First-principles data

## Co$_{2}$B (#140)
DFT (r2SCAN) results
magnetization M: 0.89 Bohr magnetons per atom
lab value: saturation moment per atom = 0.507 μB (printed per 3d atom)

## Ba$_{2}$La$_{2}$CoTe$_{2}$O$_{12}$ (#148)
r2SCAN+U results
magnetization M: 0.00 Bohr magnetons per atom
lab value: saturation moment per atom = 0.1105 μB (powder, in a saturating field, 1.3 K, pulsed-field magnetisation)

## Mg$_{3}$MnTe$_{4}$ (#115)
r2SCAN+rVV10 results
magnetization M: 0.00 Bohr magnetons per atom

## BaCoIrO6 (P312)
r2SCAN+U results
magnetization M: 0.00 Bohr magnetons per atom

## Bi$_{2}$NiMnO$_{6}$ (#15)
r2SCAN+U results
magnetization M: 0.50 Bohr magnetons per atom
lab value: Bi2NiMnO6 (monoclinic double perovskite, C2): saturation moment per atom = 0.41 μB (ceramic, 5 K, magnetic hysteresis loop)